AlB3N4 (Imm2)
functional: HSE06@PBE
calculated minimum vertical band gap: 4.432 eV

theta-TaN (P-6m2), -3% biaxial strain in the (0001) plane
functional: DFT-PBE
electronic DOS in a window of about ±0.2 eV centered on the Fermi energy: 0.029 states/eV per atom
E_strained − E_unstrained: 52.06 meV/atom
average of the two in-plane principal stresses (tension taken as positive): -27.17 GPa

SnVSe₄, ultrathin sheet
functional: DFT (LDA)
WF: 5.6 eV

VW2Si6 (C2/m)
functional: TPSS
remark: doubtful: it includes the strain energy of another functional's geometry
ΔH_f: -0.5 eV atom⁻¹

trigonal Se (P3221), +1% biaxial strain in the (0001) plane
functional: PBE+D3
E_strained − E_unstrained: 0.324 meV/atom
average of the two in-plane principal stresses (tension taken as positive): 0.194 GPa

IrRuO₄ (No. 14)
functional: DFT-PBEsol
volume per atom: 9 Å³/atom

TiPd2Hg (Fm-3m)
functional: DFT-PBEsol
volume per atom: 16 Å³/atom

AlGaSb₂ (No. 46)
functional: DFT-PBE
ΔH_f: -0.2 eV atom⁻¹

In₂TeSe (No. 123)
functional: DFT (LDA)
remark: doubtful: the k-mesh, or the interpolation on it, may be too coarse
electronic DOS in a window of about ±0.2 eV centered on the Fermi energy: 0.555 states/eV per atom
average Fermi velocity: 6.135 10⁵ m/s

KAgF2 (P-3m1)
functional: DFT-PBEsol
min. optical phonon freq. at Γ (imag. as negative): 60.98 cm⁻¹

SnMn₃C (No. 221)
functional: DFT-PBEsol
volume per atom: 11 Å³/atom

L21 TiRh₂Mn
functional: RPBE
electronic DOS in a window of about ±0.2 eV centered on the Fermi energy: 0.318 states/eV per atom
average Fermi velocity: 3.780 10⁵ m/s
spin polarisation near the Fermi level: -17.77 %
highest spin moment of any atom: 3.748 Bohr magnetons

zincblende cadmium sulphide (No. 216)
functional: DFT-r2SCAN
volume per atom: 25 Å³/atom
observed: volume 24.81 Å³/atom (diffraction)

tetragonal beta-bismuth(III) oxide
functional: PBE+D3(BJ)
remark: doubtful: it includes the strain energy of another functional's geometry
energy difference ΔE with respect to the P21/c phase: 60.75 meV/atom

AlGa₂Sb₃ (No. 156)
functional: DFT-r2SCAN
ΔH_f: -0.2 eV atom⁻¹

CdAlInTe4 (I-4)
functional: DFT (LDA)
effective mass of electrons: 0.12 mₑ